Computed values

Q: What does PET-OMat-S (machine-learned potential) give for CSi2 in P3m1?
A: The E_form is 0.13 eV per atom.

Q: What does rVV10 give for Sc4AlInN6 in C2/m (remark: doubtful: it includes the strain energy of another functional's geometry)?
A: The E_form is -1.45 eV per atom.

Task: estimate the DFT (PBEsol) result for Li6GeMoO8 in P2 (remark: doubtful: it includes the strain energy of another functional's geometry).
Answer: E_form -2.11 eV per atom

Task: estimate the DFT (PBE) result for K2NaTaNb2O9 in Pm.
Answer: E_form -2.58 eV per atom

Task: estimate the PBE+D3 result for CsKAgSbCl6 in F-43m.
Answer: E_form -1.41 eV per atom

Task: estimate the r2SCAN+SOC result for HfTiB2 in Pmn2_1 (remark: doubtful: it includes the strain energy of another functional's geometry).
Answer: E_form -0.81 eV per atom

Task: estimate the DFT (r2SCAN) result for Cs4Sb3P3 in Cm (remark: doubtful: it includes the strain energy of another functional's geometry).
Answer: E_form -0.52 eV per atom

Measurements on IrGa3 (P42/mnm) find a formation enthalpy of -165 kJ/mol (298 K, direct synthesis calorimetry).
Task: estimate the RPBE result for IrGa3 in P4_2/mnm (remark: doubtful: it includes the strain energy of another functional's geometry).
Answer: E_form -0.28 eV per atom

Q: What does DFT (PBE) give for thallium bismuth telluride in R-3m?
A: The E_form is -0.31 eV per atom.

Q: What does DFT (PBEsol) give for CoNiAl2 in P2_1?
A: The E_form is -0.52 eV per atom.

Task: estimate the DFT (PBEsol) result for Sc2AlB5N8 in Cm.
Answer: E_form -1.08 eV per atom

Task: estimate the PBE+D3(BJ) result for Ge2CO2 in I-4m2.
Answer: E_form -0.68 eV per atom